When TbMnO3 (Pnma) is measured, the volume is 11.43 Å³/atom (diffraction).
Q: What does r²SCAN0 give for TbMnO3 (Pnma)?
A: The volume is 11.2 Å^3/atom.

Measurements on Tl2Hg3S4 (C2/c) find an optical gap of 2.05 eV (at an unstated temperature).
Q: What does r²SCAN0 give for Tl2Hg3S4 (C2/c) (r2SCAN+rVV10 optimized structure)?
A: The theoretical band gap E_g is 3.18 eV.

As measured, TlGaSe2 (C2/c) has a = 10.772, b = 10.771, c = 15.636 Å (monoclinic layered, literature crystal structure, on the paper's own axes).
Q: What does vdW-DF3-opt2 give for monoclinic TlGaSe2 (remark: it relaxed far from the starting structure)?
A: The unit cell dimension a is 10.805 Å, the b-axis lattice constant is 10.816 Å, the c-axis length is 15.705 Å and the crystallographic angle β is 102.23 degrees.

Q: What does B3LYP give for double perovskite Ba2YbTaO6?
A: The theoretical minimum direct energy gap is 4.46 eV.

Experimentally, ZrNi (Cmcm) has a volume of 16.65 Å³/atom (diffraction).
Task: estimate the revTPSS result for B33 ZrNi.
Answer: volume 16.3 Å^3/atom

Q: What does PBE+D3 give for FeGe2 (I4/mcm) (remark: in its own antiferromagnetic order)?
A: The total magnetic moment per atom is 0.00 μB per atom.

Measurements on FeO (Fm-3m) find a formation enthalpy of -272 kJ/mol, or -1.41 eV/atom (powder, tabulated thermochemical value).
Task: estimate the GGA-PBEsol result for rock-salt FeO.
Answer: formation enthalpy -0.89 eV atom⁻¹

In the lab, CuCl2 (C2/m) shows an ordered moment of 0.5 μB (monoclinic layered, for Cu, 2 K, neutron powder diffraction).
Task: estimate the PBE+D3 result for tolbachite (CuCl2).
Answer: Cu spin magnetic moment m_s 0.48 Bohr magnetons

Experimentally, EuWO4 (I41/a) has an electronic permittivity of 3.24 (scheelite type).
Q: What does B3LYP give for EuWO4 (I41/a)?
A: The clamped-ion dielectric permittivity ε(∞) is 3.76.

In experiments on MnPS3 (C2/m), a = 6.077, b = 10.524, c = 6.796 Å (on the paper's own axes).
Task: estimate the GGA-PBEsol result for MnPS3 (C2/m).
Answer: unit cell dimension a 5.945 Å, b-axis lattice constant 10.307 Å, c-axis length 6.859 Å and crystallographic angle β 106.57 degrees

Measurements on CdSe (P63mc) find a refractive index of 2.45 and a size of the birefringence of 0.0195 (single crystal, at 2600 nm).
Task: estimate the r²SCAN with spin-orbit coupling result for wurtzite CdSe (r2SCAN+rVV10 optimized structure) (remark: by independent particles and with the shift to HSE06's gap, at long wavelengths).
Answer: optical refractive index 2.46 and refractive index anisotropy (Δn) 0.0103

Q: What does GGA-PBEsol give for Ir2S3 (Pbcn)?
A: The unit cell dimension a is 8.425 Å, the b-axis lattice constant is 5.995 Å and the c-axis length is 6.118 Å.